Calculated properties

According to PBEsol, a free-standing 2D crystal of copper indium selenophosphate (uniaxial strain of +2% parallel to the shortest primitive vector, no Poisson relaxation) has an electron effective mass m* of 0.16 mₑ.
At the LDA level, rock-salt tin monoselenide (uniaxial strain ε = +1.5% along [001]) shows a frequency of the lowest Γ-point optical mode (negative values denote imaginary frequencies) of 15.43 1/cm.
According to PBEsol, a free-standing 2D crystal of Sn₃S₄Se₂ (uniaxially strained in-plane by +1.5%, normal to a shortest lattice vector, remaining dimensions unchanged) has an electron effective mass m* of 0.36 mₑ.
According to LDA, ordered In₀.₅GaAl₀.₅O₃ (No. 8) (at 9 GPa) has an electron effective mass m* of 0.24 mₑ.
At the PBEsol level, β-Zn2V2O7 (C2/m) (+3% biaxial strain in the (010) plane) shows a longest Zn–X distance (X = first-shell neighbor) of 2.368 Å and a lattice strain Δd/d0 of the (010) planes of -3.528 %.
According to PBE, TaMo₃Se₈ (No. 44) (-0.5% equibiaxial strain in (010)) (remark: doubtful) has an average DOS within approximately ±0.4 eV of the Fermi level of 0.272 states/eV per atom.
At the PBE+D3(BJ) level, gallium antimonate (No. 152) shows an average volume per atom of 15.3 Å^3/atom.
At the PET-OMAD-S (machine-learned potential) level, hexagonal close-packed sodium shows an average volume per atom of 36.4 Å^3/atom. Experiment gives it a volume of 37.81 Å³/atom (5 K, diffraction).